Calculated properties

1. cubic dimagnesium silicide: PET-OMat-S (machine-learned potential) volume 21.5 Å^3/atom; vs experiment: volume 21.34 Å³/atom (diffraction)
2. ilmenite-type magnesium metagermanate, under an applied pressure of 12 GPa: LDA volume 9.0 Å^3/atom; vs experiment: MgGeO3 (R-3) at ambient pressure: volume 9.67 Å³/atom (diffraction)
3. B2 AgSc: PET-OMAD-S (machine-learned potential) volume 19.3 Å^3/atom; vs experiment: volume 19.86 Å³/atom (diffraction)
4. B1 lead monoselenide: PBEsol volume 28.3 Å^3/atom; vs experiment: volume 28.71 Å³/atom (diffraction)
5. 2H-elemental silicon, +1% (0001) biaxial strain: SCAN volume 20.3 Å^3/atom; vs experiment: unstrained Si (Fd-3m): volume 20.02 Å³/atom (diffraction)
6. B3 beryllium selenide, under an applied pressure of 10 GPa: MACE-MPA-0+D3(BJ) (machine-learned potential) volume 15.6 Å^3/atom
7. hexagonal zinc monosulfide, initial structure: wurtzite: Stillinger-Weber (force field) volume 19.7 Å^3/atom; vs experiment: volume 19.81 Å³/atom (diffraction)
8. wurtzite zinc monoxide, +1.2% (0001) biaxial strain: LDA volume 11.6 Å^3/atom; vs experiment: unstrained ZnO (P63mc): volume 11.90 Å³/atom (298 K, diffraction)
9. TaSiGe2 [R-3m]: PET-MAD-S 1.6 (machine-learned potential) (remark: doubtful: it relaxed to a cell whose proportions differ from the given one's by over 8%) volume 16.6 Å^3/atom
10. half-Heusler PdScSb [F-43m]: LDA volume 20.1 Å^3/atom
11. InTe [Fm-3m], -1% biaxial strain in the (111) plane: CHGNet 0.3.0 (machine-learned potential) volume 31.1 Å^3/atom; vs experiment: unstrained InTe (Fm-3m): volume 29.22 Å³/atom (diffraction)
12. α-germanium, -1.5% (001) biaxial strain: Tersoff (force field) volume 22.2 Å^3/atom; vs experiment: unstrained Ge (Fd-3m): volume 22.63 Å³/atom (298 K, diffraction)